ordered Rb2Se0.5Te0.5 [R-3m, #166] by GGA-PBEsol => elastic constant C33 21.92 GPa, elastic constant C44 6.80 GPa, Poisson's ratio (Hill average) 0.309, longitudinal speed of sound in a polycrystal 2.590 km/s, transverse speed of sound in a polycrystal 1.362 km/s, elastic Debye temperature 126.6 K
Al1 C4 Hf1 Nb6 [P-6m2, #187], neutral Vac(Nb) (site 3 of 3), 48-atom cell, from the pure elements by r²SCAN-L (remark: doubtful: it includes the strain energy of another functional's geometry) => formation energy 4.92 eV
Hf1 N3 Nb1 Ti1(11-20) surface [P3m1, #156], 6.2 Å film by GGA-PBEsol => density of states within about 0.2 eV of the Fermi level 0.534 states/eV per atom
Ga1 N1 Ru1 Sr2 [P4/mmm, #123], neutral Vac(N), 30-atom cell, from the pure elements by r²SCAN+SOC => formation energy 3.65 eV
Cu1 Nb2, thin film exposing the (001) face, about 9 Å thick, with Cr for the outermost Nb by HSE => calculated band gap 0.00 eV
Cd2 Hg3 S3 Se2 [Imm2, #44], Sb(Se) (site 2 of 2), 1 in 6 by HSE => substitution energy 2.18 eV
Fe2Co3Pd3 [P3m1], (11-20) surface, 6.6 Å film by HISS (remark: doubtful: it includes the strain energy of another functional's geometry) => surface energy 1.70 J/m²
Fe4 Pd3 Pt2(100) surface [C2/m, #12], 8.0 Å film by GGA-PBEsol => magnetic moment 1.56 μB per atom
Co3Ni [R-3m] by PBEsol+DMFT => calculated band gap 0.00 eV
Ga2 Mg1 N4 Si1(100) surface [I-42m, #121], 6.8 Å film by HSE => ionization energy 6.51 eV
Te4 W3, thin film exposing the (10-11) face, about 14 Å thick, with Se for the outermost Te by HSE12s => work function 5.09 eV
PbBPO5 [P3221] by HSE => lattice constant a 6.942 Å, lattice constant c 6.885 Å, density 5.704 g/cm³, mean distance to the nearest neighbour 1.616 Å, mean distance from Pb to its 10 nearest neighbours 2.756 Å; vs measured: a = 6.851, c = 6.821 Å (diffraction)